Within HSE06 hybrid DFT, Mn$_3$GaN (manganese gallium nitride) (P4/mmm) (remark: not the ground state) is found to have a volume of 13.9 A^3/atom. In the lab, Mn3GaN (Pm-3m) shows a volume of 11.85 Å³/atom (diffraction).
AgAl$_7$ (Fm$\bar{3}$m) was studied in r²SCAN+SOC, where its volume equals 16.1 A^3/atom.
Within DFT (PBEsol), ScZr$_3$Ge$_2$ (P$\bar{4}$m2) is found to have a volume of 19.4 A^3/atom.
SnF$_3$ (Fm$\bar{3}$m) was studied in SCAN+rVV10, where its volume equals 20.4 A^3/atom.
RbBaCO$_3$F (P$\bar{6}$m2) was studied in DFT-LDA, where its volume equals 17.7 A^3/atom.
Within r2SCAN meta-GGA, MgCu2GeTe4 (I-42m) is found to have a volume of 28.4 A^3/atom.
Within r2SCAN meta-GGA, Sc$_3$In$_3$ZrSe$_8$ (R$\bar{3}$m) is found to have a volume of 26.7 A^3/atom.
Within DFT (PBEsol), MoSi2-type Zr$_2$Pd (I4/mmm) is found to have a volume of 19.4 A^3/atom. Experiment gives Zr2Pd (I4/mmm) a volume of 19.87 Å³/atom (diffraction).
Within DFT (PBEsol), Ba2SrPd6Sn3 (C2/m) is found to have a volume of 24.5 A^3/atom.
Within DFT (PBEsol), monoclinic copper germanium sulfide is found to have a volume of 17.9 A^3/atom.
InAlP2 (P-4m2) (+2% biaxial strain in the (001) plane) was studied in AM05, where its volume equals 23.2 A^3/atom.
VWGe$_2$Si$_2$ (P4mm) was studied in DFT (PBEsol), where its volume equals 13.8 A^3/atom.
Within DFT (PBEsol), MgMoN2 (P63/mmc) (-4.5% biaxial strain in the (10-10) plane) is found to have a volume of 8.9 A^3/atom. As measured, unstrained MgMoN2 (P63/mmc) has a volume of 9.68 Å³/atom (298 K, diffraction).
Ag$_2$AsOF$_5$ (Imm2) was studied in HSE06 hybrid DFT, where its volume equals 17.9 A^3/atom.
LaPd$_2$Al (R$\bar{3}$m) was studied in DFT-LDA, where its volume equals 19.8 A^3/atom.
NaFeO$_3$ (R$\bar{3}$) was studied in DFT-LDA, where its volume equals 10.4 A^3/atom.
Ag$_2$HgGeTe$_4$ (I$\bar{4}$) (-0.75% biaxial strain in the (001) plane) was studied in r2SCAN meta-GGA, where its volume equals 32.2 A^3/atom.
CuAgGeS$_2$Te (Cm) (+3% biaxial strain in the (010) plane) was studied in PET-MAD-S 1.6 (machine-learned potential), where its volume equals 23.9 A^3/atom.
Ba$_3$ZnO$_4$ (R$\bar{3}$c) was studied in r²SCAN+D4, where its volume equals 18.5 A^3/atom.
LiSnBr3 (P21/m) was studied in SevenNet-0 (machine-learned potential), where its volume equals 34.4 A^3/atom.
Sc$_2$Te (I4/mmm) was studied in r²SCAN+SOC, where its volume equals 22.6 A^3/atom.
In$_2$AsN (P4/mmm) (at 4 GPa) was studied in PET-OMat-S (machine-learned potential), where its volume equals 18.1 A^3/atom.
VInO$_2$ (R$\bar{3}$m) was studied in MS-B86bl, where its volume equals 13.4 A^3/atom.
Within vdW-DF3-opt1, V4C3 (Cmmm) is found to have a volume of 9.8 A^3/atom.
Within HSE06 hybrid DFT, Ge2BiSbSe5 (Cm) (-1% uniaxial strain along [100]) is found to have a volume of 27.3 A^3/atom.
ordered Ta$_{0.2}$Nb$_{0.8}$ (R$\bar{3}$m) was studied in OFR2, where its volume equals 17.7 A^3/atom.
ZrTiPbS$_2$ (Cmcm) was studied in HSE12s, where its volume equals 20.6 A^3/atom.
Within DFT-LDA, CdV4GaC2 (P-6m2) is found to have a volume of 12.0 A^3/atom.
Within WC, TaMo$_3$ (Fm$\bar{3}$m) is found to have a volume of 15.9 A^3/atom.
Within B3LYP, HgInPSe (R3m) is found to have a volume of 28.8 A^3/atom.
Within PET-MAD-S 1.6 (machine-learned potential), AgCuAl$_6$ (P4/mmm) is found to have a volume of 15.3 A^3/atom.
ordered CdSe$_{0.6}$Te$_{0.4}$ (R3m) was studied in HSE06 hybrid DFT, where its volume equals 31.4 A^3/atom.